| Compound | Space group | System | observed | Theory | Remark | Result |
|---|---|---|---|---|---|---|
| Mn4FeRu3Ni4In4 | P-43m | - | - | AM05 | - | computed electronic band gap 0.0 eV |
| ordered Hf0.5Zr0.5Si2C3 | Cm, no. 8 | (001) in-plane biaxial strain of -1% | - | GGA-PBEsol | - | mean atomic volume 12 Å^3/atom |
| C4O2S4 | P21/c, no. 14 | - | - | DFT-LDA | - | conduction-band effective mass 1.73 m_e |
| CeOF | P63/mmc, no. 194 | - | - | GGA-PBEsol | - | net spin moment 0.3 Bohr magnetons per atom |
| marcasite CoN2 | - | - | - | r²SCAN | - | net spin moment 0.2 Bohr magnetons per atom |
| Mo2IrCo5 | Amm2 | +2.25% shear strain between [010] and [100] | - | PET-OMat-S (machine-learned potential) | - | strain-induced change in total energy 2.048 meV per atom; shear stress τ 2.452 GPa |
| AsSe | C2/c, no. 15 | under 3 GPa | - | HSE06+D3(BJ) | - | computed lowest direct band-gap energy E_dir 1.556 eV |
| LiCuAg2Cl4 | Pmm2, no. 25 | - | - | PET-OMat-S+D3(BJ) (machine-learned potential) | - | mean atomic volume 22 Å^3/atom |
| SmNiO3 | Pm-3m, no. 221 | optimized from Pm-3m input geometry | - | SCAN | - | computed electronic band gap 0.0 eV |
| CTe2 | Pbcn | +2.4% biaxial strain in the (001) plane, other dimensions held | - | HSE06+D3 | doubtful | directionally averaged hole effective mass (harmonic mean) 0.571 m_e |
| rhombohedral BiFeO3 | R3c | +5.4% shear strain between [0001] and [11-20] | - | HSE | - | mean nearest-neighbour distance 1.988 Å; d_min(Bi–first shell) 2.192 Å; d_max from Bi to its first coordination shell 2.697 Å |
| Nb2WAl | P4/mmm, no. 123 | - | - | r²SCAN | - | density 9.754 g/cm3; mean nearest-neighbour distance 2.798 Å; lattice parameter a 3.336 Å; unit-cell parameter c 6.068 Å; ⟨d⟩ from the Nb site to its 14 NNs 2.989 Å |
| IrCo2PdGa4 | C2, no. 5 | - | - | HSEsol | - | net spin moment 0.4 Bohr magnetons per atom |
| Co5NiO8 | F-43m, no. 216 | - | - | r²SCAN | - | density 5.737 g/cm3; mean nearest-neighbour distance 1.911 Å; lattice parameter a 8.229 Å; ⟨d⟩ from the O site to its 4 NNs 1.973 Å |
| AlVNb2O8 | Cm | spins alternating (001) planes | - | TM | - | net spin moment 0.0 Bohr magnetons per atom |
| Ca2Au4GaGe3 | P-4m2 | +1% uniaxial strain along [001], other dimensions held | - | TPSS | - | electronic DOS in a window of about ±0.2 eV centered on the Fermi energy 0.408 states/eV per atom |
| C10H3Br2Cl2IN2 | P1, no. 1 | - | volume = 16.71 Å³/atom (110 K, diffraction) | r2SCAN+rVV10 | - | mean atomic volume 16 Å^3/atom |
| WSi4C5 | P3m1, no. 156 | - | - | r²SCAN | - | electronic DOS in a window of about ±0.2 eV centered on the Fermi energy 0.159 states/eV per atom |
| Ti2NbMoSe8 | Cm, no. 8 | - | - | HISS | - | largest local magnetic moment (spin contribution) 1.528 μ_B |
| Hf6Sb2As | P-62m, no. 189 | - | - | MS-B86bl | - | electronic DOS in a window of about ±0.2 eV centered on the Fermi energy 0.804 states/eV per atom |
| Sr2Pt3LiBi4 | P-4m2, no. 115 | - | - | r²SCAN | - | computed electronic band gap 0.0 eV |
| Mg4CdHgS6 | P2/m, no. 10 | - | - | MACE-MPA-0 (machine-learned potential) | without LO-TO splitting | highest-frequency Γ mode without LO–TO splitting 356 1/cm |
| Xe | P63/mmc, no. 194 | under 1.5 GPa | - | DFT-LDA | - | mean atomic volume 43 Å^3/atom |
| CsUTiTe5 | Pmma | +1.6% biaxial strain in the (001) plane | - | SevenNet-l3i5 (machine-learned potential) | - | mean atomic volume 36 Å^3/atom |